First-principles data

At the optB88-vdW level, scandium sesquitelluride (Sc₂Te₃) in Fddd shows a calculated band gap of 0.00 eV.
According to LDA, BeCd₅Te₆ in P3m1 has a calculated band gap of 0.60 eV.
According to LDA, Ca3V2O8 in C2/m (-2.25% uniaxial strain along [010]) has a calculated band gap of 3.32 eV. In experiments on unstrained Ca3V2O8 (R3c), the optical gap is 3.55 eV (powder, UV-vis diffuse reflectance onset).
According to HSE06, Mn3Se4 in P63/m has a calculated band gap of 0.00 eV.
At the evGW0@r2SCAN level, AgAl₂CuO₄ in P-6m2 shows a calculated band gap of 2.29 eV.
According to HSE06, Zr4HfAlN6 in C2/m (+1% biaxial strain in the (001) plane, other dimensions held) has a calculated band gap of 0.00 eV.
At the HSE06 level, Ag₂CuF₄ in Cmce (+1% biaxial strain in the (001) plane, other dimensions held) shows a calculated band gap of 2.66 eV.
At the HSE06@PBE level, defect chalcopyrite HgIn₂Te₄ shows a calculated band gap of 1.16 eV. Measurements on it find a band gap of 0.86 eV (defect chalcopyrite, 298 K, structure assignment uncertain).
At the HSE12s level, BaZnCdGa2 in Imm2 shows a calculated band gap of 0.00 eV.
According to r2SCAN, C₂Ge₅Hf₃Si₄ in R3m has a calculated band gap of 0.00 eV.
According to LDA+SOC, CdPt5Pd2 in I4/mmm has a calculated band gap of 0.00 eV.
At the HSE06 level, Ba₂PbTe₃ in P-3m1 (+2% biaxial strain in the (0001) plane) shows a calculated band gap of 2.14 eV.